Computed values

NaHF2 (Pnnm), (001) surface, 10.3 Å film | BLYP | ionization potential: 8.08 eV
Al₂Ru₃TaTi₄ (P4mm) | r2SCAN | lattice constant a: 3.046 Å | lattice constant c: 16.48 Å | density: 7.923 g/cm³ | mean distance to the nearest neighbour: 2.667 Å | shortest distance between two atoms: 2.604 Å
Pt₂YCa (Amm2) | optB88-vdW | calculated band gap: 0.00 eV
FeRhPdZn (F-43m), (110) surface, 8.4 Å film | r2SCAN+rVV10 (remark: doubtful) | spin polarisation near the Fermi level: -60.42 %
Mg6ZrO8 (Fm-3m), Se substituting for O (5-fold site), 1 in 32 | HSE06 | calculated widest gap near the Fermi level: 4.570 eV | calculated gap between filled and empty levels: 4.570 eV
IrHf₄As (P4/mcc), (101)-oriented surface, 4.2 Å thick film | r2SCAN+rVV10 | surface energy: 2.02 J/m2
calcium orthostannate (Pbam) | HSE06 | lattice constant a: 5.737 Å | lattice constant b: 9.741 Å | lattice constant c: 3.260 Å [experiment: a = 5.75, b = 9.699, c = 3.266 Å (orthorhombic Pb2PtO4-type, powder XRD, on the paper's own axes)]
Pt₄S₃Se₅ (Cm), two-dimensional (2D) nanosheet, layer count 1 | HISS (remark: doubtful) | ionization potential: 6.37 eV
Sc3Ru2Co (C2/m), Mo substituting for Ru, 1 in 8 | optB86b-vdW (remark: doubtful: it includes the strain energy of another functional's geometry) | substitution energy: 2.11 eV
Zn₄NiRh₃ (P4/mmm), Ga_Zn (14-fold site), x_Ga = 25% | r2SCAN | lattice constant a: 2.976 Å | lattice constant c: 11.69 Å | mean distance from the doped site to its 14 nearest neighbours: 2.703 Å | change in volume per atom: 0.546 %
In₄Ag₁₅Sb (P4/mmm), neutral Vac_In (site 2 of 2), 40 atoms per supercell | PBEsol | density of states within about 0.4 eV of the Fermi level: 0.295 states/eV per atom
Al₆CuIrTi (P4mm) | MVS | density of states within about 0.4 eV of the Fermi level: 0.392 states/eV per atom
MgSrBa₂ (P4mm), (110)-oriented surface, 15.0 Å thick film | HSE06 | calculated band gap: 0.00 eV
TiZrThO₆ (Cm), (010)-oriented surface, 3.9 Å thick film | r2SCAN | calculated smallest direct gap: 4.201 eV
Ba₄LiSb₃O₁₂ (Im3̄m), Sr_Ba, 1 in every 8 substituted | r2SCAN | substitution energy: 0.10 eV
LaYNiCu (F-43m), (110) surface, 9.8 Å film | LDA | calculated band gap: 0.00 eV
barium bismuthate (P1̄), Ge_Bi (site 2 of 2), 1 in every 6 substituted | LDA | density of states within about 0.4 eV of the Fermi level: 0.114 states/eV per atom
Ta3MoRh2Co2 (Fmm2) | PET-OMat-S (machine-learned potential) | formation energy: -0.23 eV/atom
Bi₂Pd₄Sr₃Sb₂ (P3̄m1), neutral Vac_Pd (3-fold site), 44 atoms per supercell | HSE06 | density of states within about 0.4 eV of the Fermi level: 0.270 states/eV per atom
AgCoY₂ (P4/mmm), (110)-oriented surface, 9.5 Å thick film | PBEsol | magnetic moment: 0.00 μB/atom
Ga₂In₂BAs₅ (Cm), (010)-oriented surface, 5.9 Å thick film | HSE06 | mean distance to the nearest neighbour: 2.329 Å | distance between the film's outermost nuclei: 4.844 Å | shortest distance between two atoms: 2.038 Å
MoZr₂Ge₂ (P4/mbm), (100)-oriented surface, 10.2 Å thick film | PBEsol | surface energy: 2.43 J/m2
In₈CuAg₃ (P422), neutral Cu_Ag (site 1 of 3), 24 atoms per supercell | r2SCAN+SOC | density of states within about 0.4 eV of the Fermi level: 0.363 states/eV per atom
Hg₃MgS₃Se (R3m) | PBEsol | formation energy: -0.49 eV/atom